According to PET-OMat-S (machine-learned potential), Ni$_2$CoPd in No. 187 has a ΔH$_f$ of 0.06 eV atom⁻¹. At the GFN1-xTB (tight binding) level, Sn$_5$SiGe$_6$ in No. 156 (-2% (11$\bar{2}$0) biaxial strain) shows a volume of 27.1 A^3/atom. At the r2SCAN meta-GGA level, Mo$_2$W$_2$Ta in No. 12 shows a minimum first-shell distance around Mo of 2.726 angstrom and a d$_{max}$ from Mo to its first coordination shell of 2.805 angstrom. According to SevenNet-0 (machine-learned potential), Sn$_4$RuMn$_3$ in No. 146 (pressurized to 4 GPa) (remark: doubtful: it relaxed to a cell whose proportions differ from the given one's by over 8%) has a volume of 17.3 A^3/atom. According to PET-OMat-S (machine-learned potential), CoNi3Ge4 in Pm (-3.6% biaxial strain in the (001) plane, other dimensions held) has a ΔE vs. the undeformed cell of 41.25 meV/atom and a mean in-plane stress (negative in compression) of -14.87 GPa. At the GGA-PBEsol level, TaNbV2O10 in Pm (remark: doubtful: it includes the strain energy of another functional's geometry) shows a ΔH$_f$ of -2.55 eV atom⁻¹. According to GGA-PBE, InCu$_2$BiO$_4$ in No. 10 has a volume of 15.9 A^3/atom. When HgTe (F-43m) at ambient pressure is measured, the volume is 33.70 Å³/atom (diffraction). According to GGA-PBEsol, rock-salt HgTe (pressurized to 0.5 GPa) has a volume of 26.9 A^3/atom. At the HSEsol level, ZrPbO$_3$ in No. 99 shows a computed electronic band gap of 3.10 eV. At the r2SCAN meta-GGA level, CsK2MnF5 in P4/mbm shows a magnetic moment of 0.56 μB/atom. According to r2SCAN+D3(BJ), a sheet of NdLaSe6 has a maximum atom-resolved spin moment of 3.048 μ_B. At the DFT-LDA level, Al$_2$SeS in No. 160 (pressurized to 1.5 GPa) shows an electron effective mass of 0.41 m_e. At the CHGNet 0.3.0+D3(BJ) (machine-learned potential) level, BiSbTe3 in R3m (-0.75% biaxial strain in the (0001) plane) shows a ΔE vs. the undeformed cell of 0.210 meV/atom and a mean in-plane stress (negative in compression) of -0.131 GPa. According to GGA-PBEsol, SnGa$_2$Ti$_2$Ge in No. 99 (ε_[110] = +0.5%, uniaxial) has a mean ε$_{trans}$ of -0.083 %. At the LDA (VWN) level, Cu$_2$CoTi in No. 99 shows a DOS(E$_F$) of 0.472 states/eV per atom. At the GGA-PBEsol level, GeSnO$_4$ in No. 113 shows a lowest optical-branch frequency at the BZ center (negative for an imaginary mode) of 118.8 cm⁻¹. At the GGA-PBE level, W$_4$Nb$_3$ in No. 8 shows a minimum first-shell distance around Nb of 2.749 angstrom and a d$_{max}$ from Nb to its first coordination shell of 3.279 angstrom. Experiment gives AlScO3 (Pnma) a volume of 9.30 Å³/atom (293 K, diffraction). At the PET-OMAD-S (machine-learned potential) level, AlScO$_3$ in No. 161 shows a volume of 9.8 A^3/atom. According to GGA-PBEsol, ScBi2FeO6 in R3 (+1.5% biaxial strain in the (0001) plane) (remark: not the ground state; without LO-TO splitting) has a highest-frequency Γ mode without LO–TO splitting of 615 cm⁻¹. According to GGA-PBEsol, Hg$_3$MgS$_4$ in No. 6 has an average distance from the S site to its first coordination shell of 2.511 angstrom. According to optB88-vdW, Hf3NbO8 in Pmm2 (-0.75% uniaxial strain along [001]) (remark: doubtful) has a density of electronic states g(E) within roughly 0.4 eV on either side of the Fermi level of 0.304 states/eV per atom. According to PBE+SOC, AlGaP$_2$ in No. 26 has an electron effective mass of 0.32 m_e. According to PET-OMAD-S (machine-learned potential), Pt$_2$Mg in No. 227 has a lowest optical-branch frequency at the BZ center (negative for an imaginary mode) of -30.52 cm⁻¹. According to PBE+U, MnCrCd$_2$O$_5$ in No. 46 has a maximum atom-resolved spin moment of 4.150 μ_B.